Calculated properties

Task: estimate the DFT-PBEsol result for alpha-caesium chloride (+1.5% equibiaxial strain in (111)).
Answer: static permittivity 9.0
As measured, unstrained CsCl (Pm-3m) has a static permittivity of 6.95.

Q: What does MACE-MPA-0 (machine-learned potential) give for HfNbTi2O8 in Pmmm (at 4 GPa)?
A: The volume is 11.4 Å³ per atom.

Q: What does PET-MAD-S 1.6 (machine-learned potential) give for zinc(II) oxide (ZnO) in #136?
A: The volume is 12.3 Å³ per atom.
Measurements on ZnO (P63mc) find a volume of 11.80 Å³/atom (diffraction).

Q: What does DFT-r2SCAN give for CaCu$_2$S$_2$ in #139?
A: The volume is 16.7 Å³ per atom.

Q: What does DFT-PBEsol give for an atomically thin sheet of W$_2$Se$_3$O (remark: doubtful)?
A: The electron affinity is 3.26 eV.

Q: What does DFT-PBE give for Hf$_3$FeNi$_6$ in #2?
A: The energy of formation is -0.43 eV per atom.

Q: What does DFT-PBE give for Zr$_2$Sn$_3$Al$_3$ in #115?
A: The calculated band gap is 0.00 eV.

Task: estimate the DFT-PBEsol result for MgPbSSe in P3m1 (remark: without LO-TO splitting).
Answer: top optical phonon 321 cm⁻¹

Task: estimate the MACE-MPA-0 (machine-learned potential) result for Ga4SnO8 in C2/m.
Answer: shear modulus (Hill average) 62.22 GPa, Young's modulus (Hill average) 162.1 GPa, Poisson's ratio (Hill average) 0.302, longitudinal speed of sound in a polycrystal 6.273 km/s, transverse speed of sound in a polycrystal 3.339 km/s and elastic Debye temperature 484.7 K

Task: estimate the DFT-r2SCAN result for an atomically thin sheet of gallium(II) selenide (GaSe).
Answer: electron affinity 3.58 eV

Q: What does AM05 give for GeSi$_3$ in #115?
A: The volume is 21.0 Å³ per atom.

Q: What does DFT-PBEsol give for ScMn$_6$Sn$_6$ in #191 (nonmagnetic calculation) (remark: doubtful)?
A: The density of states within about 0.4 eV of the Fermi level is 1.638 states/eV per atom.

Task: estimate the DFT-PBEsol result for NiCu$_2$Zn in #123 (+1.6% equibiaxial strain in (001)).
Answer: density of states within about 0.2 eV of the Fermi level 0.278 states/eV per atom, mean Fermi velocity 6.776 10⁵ m/s, energy relative to the unstrained cell 3.277 meV/atom and mean in-plane stress, positive in tension 2.785 GPa

Task: estimate the DFT-PBE result for rock-salt calcium sulphide (uniaxial strain ε = +1% along [001]).
Answer: volume 23.5 Å³ per atom
In experiments on unstrained CaS (Fm-3m), the volume is 23.03 Å³/atom (diffraction).

Q: What does DFT-PBE give for LuBi2O4Cl in P4/mmm (-0.5% biaxial strain in the (001) plane)?
A: The volume is 16.7 Å³ per atom.
Experiment gives unstrained LuBi2O4Cl (P4/mmm) a volume of 16.18 Å³/atom (diffraction).

Task: estimate the PBE0@PBE result for 2H-carborundum (-0.5% equibiaxial strain in (0001)).
Answer: calculated smallest direct gap 5.767 eV
In the lab, unstrained SiC (3C, F-43m) shows a smallest direct gap of 6.0 eV (298 K).

Q: What does HSE06@PBE give for RbO in P63/mmc?
A: The calculated smallest direct gap is 4.278 eV.

Task: estimate the PET-OMat-S (machine-learned potential) result for TiSiC$_2$ in #160.
Answer: lowest optical phonon at the zone centre (negative if imaginary) 152.7 cm⁻¹

Q: What does optB88-vdW give for PbPtS$_4$ in #164 (remark: without LO-TO splitting)?
A: The top optical phonon is 305 cm⁻¹.

Task: estimate the DFT-r2SCAN result for W2S3Se in P3m1.
Answer: hole mass (harmonic mean over directions) 0.708 m_e

Q: What does DFT-r2SCAN give for K3TaNb2O9 in Amm2?
A: The mean electron mass is 0.51 electron masses.

Q: What does PBE+U give for CuMnPO$_4$ in #63?
A: The net moment is 0.00 μB per atom.

Task: estimate the DFT (LDA) result for an atomically thin sheet of InScS$_3$ (remark: doubtful).
Answer: electron affinity 4.88 eV

Q: What does mBJ give for TlScO2 in R-3m?
A: The calculated band gap is 1.30 eV.

Task: estimate the DFT-PBEsol result for Li$_3$Mg$_3$Ag$_2$ in #38.
Answer: longest distance from Mg to its first shell of neighbours 3.067 Å

Task: estimate the rev-vdW-DF2 result for β-lithium aluminide in #227.
Answer: density of states within about 0.2 eV of the Fermi level 0.166 states/eV per atom and mean Fermi velocity 5.425 10⁵ m/s

Task: estimate the PW91 result for GdGa$_3$B$_3$ in #160.
Answer: calculated band gap 0.00 eV

Q: What does TPSS give for GeSi13 in R3m (remark: doubtful: it includes the strain energy of another functional's geometry)?
A: The energy of formation is 0.01 eV per atom.

Q: What does DFT-r2SCAN give for NiAgSi$_4$ in #123 (remark: doubtful: it includes the strain energy of another functional's geometry)?
A: The energy of formation is 0.15 eV per atom.

Task: estimate the PBE0@PBE result for ordered In0.25Ga0.25Al0.5N in P-42m.
Answer: calculated smallest direct gap 3.759 eV

Q: What does DFT-PBEsol give for BAlNP in #26?
A: The lattice constant a is 3.222 Å, the lattice constant b is 5.719 Å, the lattice constant c is 5.000 Å, the density is 2.984 g/cm³ and the mean distance to the nearest neighbour is 1.774 Å.

Q: What does PBE+D3(BJ) give for hexagonal ordered W0.5Mo0.5PCl in No. 187 (external pressure of 1.5 GPa)?
A: The change in volume is -2.166 %.